Calculated properties

formula & symmetry & case & experiment & theory & calculated band gap [eV] \\
\hline
C8H6O2 & P21/c & - & - & r2SCAN+rVV10 & 2.9 \\
Pb5SnSe6 & P-3m1 & +1% uniaxial strain along [0001] & - & HSE06 hybrid DFT & 0.5 \\
Cs2CuAsCl6 & Fm-3m & - & - & r2SCAN meta-GGA & 0.7 \\
Ba2BO3Br & P321 & - & - & HSE06 hybrid DFT & 4.2 \\
AuCuFe2O4 & P-6m2 & +2.4% biaxial strain in the (0001) plane & - & HSE06 hybrid DFT & 1.2 \\
benzene I (C6H6) & - & +0.75% (010) biaxial strain & unstrained C6H6 (Pbca): optical gap 4.7 eV (lowest singlet exciton) & MN12-SX & 5.2 \\
SiGe & P-4m2 & +1.5% (100) biaxial strain, out-of-plane dimension fixed & Si0.5Ge0.5 (alloy, amorphous): optical gap 1.43 eV (film, hydrogenated a-Si,Ge:H, about 50 at.% Ge, magnetron sputtered, Tauc plot) & DFT (PBEsol) & 0.3 \\
Mg6Co4ZnCdSi4 & Cm & - & - & r2SCAN meta-GGA & 0.0 \\
anosovite-type tantalum(V) nitride & - & [001] axis strained uniaxially by -1.5% & - & DFT (PBEsol) & 1.1 \\
delafossite copper indium oxide & - & shear strain of +2.25% between the [0001] and [11-20] directions & - & B3PW91 & 2.1 \\
ZnSc2SnO6 & R3 & - & - & DD-r2SCANH & 5.7 \\
KBaHgSb & P42/mmc & - & - & HSE06 hybrid DFT & 0.9 \\
Ni3N & P6322 & +2% biaxial strain in the (10-10) plane & - & HSE06 hybrid DFT & 0.0 \\
HgGeTe & Pmn21 & cell parameters taken from HgGeSe & - & DFT-LDA & 0.0 \\
CrPTe3 & C2/m & +2% (001) biaxial strain & - & HSE06 hybrid DFT & 0.0 \\
tetragonal neodymium niobate & - & - & - & HSE06 hybrid DFT & 5.3 \\
KRhSe2 & R-3m & [0001] axis strained uniaxially by +2% & - & DSH & 2.0 \\
AgCu3Zn4 & P4/mmm & - & - & r2SCAN-L & 0.0 \\
Fe2Co2Cu5Au3 & Cm & -1.5% biaxial strain in the (001) plane, other dimensions held & - & r2SCAN meta-GGA & 0.0 \\
Ga2Al2SbAs3 & P3m1 & - & - & mBJ & 0.7 \\
CaCu3O4 & Cmmm & [010] axis strained uniaxially by -0.5% & - & r2SCAN meta-GGA & 0.4 \\
orthorhombic cesium lead bromide & - & -0.5% (010) biaxial strain & - & DFT (PBEsol) & 2.7 \\
Nb5Mn & P4/mmm & +1% uniaxial strain along [100] & - & r2SCAN meta-GGA & 0.0 \\
Sc3TlO & Pm-3m & - & - & r2SCAN meta-GGA & 0.0 \\